Calculated properties

According to GGA-PBEsol, RbCrS₂O₈ (P3̄, trigonal) (lattice parameters set to KCrS₂O₈ values) has a magnetic moment of 0.2 μB per atom. In experiments on unstrained RbCrS2O8 (P-3), the saturation moment per atom is 0.25 μB (powder, 1.8 K, magnetisation against field).